Calculated properties

r2SCAN linear response run on CaMnTc2O6 in #146, transition: Curie finished: mean-field T_C from linear-response exchange parameters = 745 K, Weiss constant θ from linear-response J_ij = -491 K, linear-response magnon bandwidth W = 204 meV
r²SCAN run on LiMn4Zn4Ge4 in Imm2 finished: computed band-gap energy = 0.00 eV
r2SCAN+U run on TiOF in Pca21 finished: crystal density = 4.38 g/cm³, E_hull (compound itself excluded from the hull) = 33 meV/atom [experiment: TiOF (rutile, P42/mnm): density 4.22 g/cm³ (X-ray density, X-ray cell)]
GGA-PBE run on B2 PdBe in #221 finished: V/N = 11.3 Å^3/atom [experiment: volume 11.13 Å³/atom (diffraction)]